First-principles data

PW91 run on Au, at 2 GPa finished: theoretical electronic band gap = 0.00 eV; vs measured: Au (Fm-3m) at ambient pressure: band gap 0 eV (a metal, no gap)
PET-OMat-S (machine-learned potential) run on Pt2Al3 [P-3m1] finished: volume = 16.3 Å³/atom
DFT-PBEsol run on Al3GaN6Sc2 [Cm] finished: hole effective mass (harmonic mean over directions) = 0.887 m_0
DFT-PBEsol run on La2Au4GaSb [R-3m], +1.2% biaxial strain in the (10-10) plane finished: energy relative to the unstrained structure = 0.897 meV/atom, ⟨σ∥⟩ (tension positive) = 0.588 GPa